LiSrN (space group P4<sub>2</sub>/mmc, tetragonal) by HSE06 => calculated smallest direct gap 1.761 eV
Ba3MgTa2O9 (space group P-3m1) by evGW0@r2SCAN => calculated smallest direct gap 5.603 eV
HfSnPtSe6 (space group R3), +2.4% biaxial strain in the (0001) plane, other dimensions held by HSE06+D3(BJ) => calculated smallest direct gap 1.548 eV, energy relative to the unstrained cell 11.79 meV/atom, mean in-plane stress, positive in tension 3.222 GPa
Rb<sub>2</sub>CdO<sub>2</sub> (space group Ibam, orthorhombic), on the lattice of Rb2ZnO2 by PBEsol => calculated smallest direct gap 1.793 eV
LiInSe<sub>2</sub> (space group P-4m2, tetragonal), on the lattice of LiGaSe2 by HSE06 => calculated smallest direct gap 2.536 eV [experiment: unstrained LiInSe2 (Pna21): band gap = 2.85 eV]
Ga2Se3 (space group I41md), +2.4% biaxial strain in the (001) plane, other dimensions held by DD-RSH-CAM => calculated smallest direct gap 3.237 eV [experiment: unstrained Ga2Se3 (α, sphalerite, F-43m): smallest direct gap = 2.1 eV]
SnSe (space group P6<sub>3</sub>mc, hexagonal) by HSE06 => calculated smallest direct gap 0.292 eV [experiment: SnSe (orthorhombic (GeS-type, Pnma)): smallest direct gap = 1.07 eV (single crystal, 20 K, photoreflectance)]
KCaAt<sub>3</sub> (space group P6<sub>3</sub>/mmc, hexagonal) by DD-r2SCANH => calculated smallest direct gap 4.339 eV
InS (space group R-3m, rhombohedral) by N12-SX => calculated smallest direct gap 1.765 eV [experiment: InS (Pnnm): smallest direct gap = 2.44 eV (single crystal, 300 K, optical measurements)]
anti-Ruddlesden-Popper Ca<sub>4</sub>Sb<sub>2</sub>O (space group I4/mmm, tetragonal) by WC => calculated smallest direct gap 1.151 eV
Al<sub>3</sub>BP<sub>3</sub>As (space group Pmm2, orthorhombic), +1% biaxial strain in the (001) plane by LDA => calculated smallest direct gap 0.678 eV
8H-SiC, at 2 GPa by r²SCAN => calculated smallest direct gap 3.275 eV [experiment: SiC (3C, F-43m) at ambient pressure: smallest direct gap = 6.0 eV (298 K)]
Cd<sub>2</sub>HgSe<sub>3</sub> (space group Cmc2<sub>1</sub>, orthorhombic) by r²SCAN => calculated smallest direct gap 0.515 eV
AlBN<sub>2</sub> (space group Pm, monoclinic), +1.2% biaxial strain in the (100) plane by LDA => calculated smallest direct gap 3.192 eV
ordered Sc<sub>0.5</sub>Al<sub>0.5</sub>N (space group P-4m2, tetragonal), +2% biaxial strain in the (001) plane by evGW0@r2SCAN => calculated smallest direct gap 4.531 eV
ordered In<sub>0.5</sub>Al<sub>0.25</sub>Ga<sub>0.25</sub>As<sub>0.5</sub>Sb<sub>0.5</sub> (space group Pm, monoclinic) by r2SCAN+D4 => calculated smallest direct gap 0.308 eV
Mg2PbGePAs3 (space group P1) by HISS => calculated smallest direct gap 1.544 eV, hole mass (harmonic mean over directions) 0.275 m_e, shear modulus (Hill average) 29.17 GPa, Young's modulus (Hill average) 75.23 GPa, Poisson's ratio (Hill average) 0.290, longitudinal speed of sound in a polycrystal 4.571 km/s
Mg2AgInSe4 (space group I-42m), +1.5% biaxial strain in the (100) plane, other dimensions held by DD-r2SCANH => calculated smallest direct gap 2.583 eV
SiSSe (space group Cc, monoclinic) by PBEsol => calculated smallest direct gap 2.653 eV
ordered AlAs<sub>0.4</sub>Sb<sub>0.6</sub> (space group I-4m2, tetragonal), on the lattice of Ga5As2Sb3 by HISS+SOC => calculated smallest direct gap 1.698 eV
ScAuOSe (space group Cmme, orthorhombic) by HSE03 => calculated smallest direct gap 0.663 eV
wurtzite MgSe (space group P6<sub>3</sub>mc, hexagonal) by GW (G₀W₀@r2SCAN) => calculated smallest direct gap 4.513 eV [experiment: MgSe (zinc blende, F-43m): band gap = 4.05 eV (300 K)]
In<sub>2</sub>ZrF<sub>6</sub> (space group C2/m, monoclinic), -2% uniaxial strain along [100] by SCAN+rVV10 => calculated smallest direct gap 3.313 eV
ordered Rb<sub>0.5</sub>Na<sub>0.5</sub>LiSe (space group P4mm, tetragonal), on the lattice of RbNaLi2S2 by HSE06 => calculated smallest direct gap 3.140 eV
Na<sub>2</sub>InBiIBr<sub>5</sub> (space group P1, triclinic) by r²SCAN => calculated smallest direct gap 2.502 eV
NaInSe<sub>2</sub> (space group R-3m, rhombohedral) by HSE06@PBE => calculated smallest direct gap 2.067 eV
La<sub>5</sub>NaS<sub>8</sub> (space group I-4, tetragonal) by B1WC => calculated smallest direct gap 2.902 eV
2H-GaAs, -1.5% biaxial strain in the (11-20) plane by SCAN0 => calculated smallest direct gap 2.109 eV [experiment: unstrained GaAs (cubic, F-43m): band gap = 1.4 eV (298 K)]
ordered GaSe<sub>0.25</sub>S<sub>0.75</sub> (space group Cm, monoclinic) by SCAN+rVV10 => calculated smallest direct gap 1.734 eV
HfMo<sub>2</sub>O<sub>8</sub> (space group P-3m1, trigonal), -2.4% biaxial strain in the (0001) plane by r2SCAN+rVV10 => calculated smallest direct gap 3.798 eV
In2Ga4AlP7 (space group Imm2) by PBEsol => calculated smallest direct gap 1.256 eV
shcherbinaite (V<sub>2</sub>O<sub>5</sub>), -1.5% biaxial strain in the (100) plane by LDA => calculated smallest direct gap 1.939 eV [experiment: unstrained V2O5 (Pmmn): smallest direct gap = 2.3 eV (powder, diffuse reflectance)]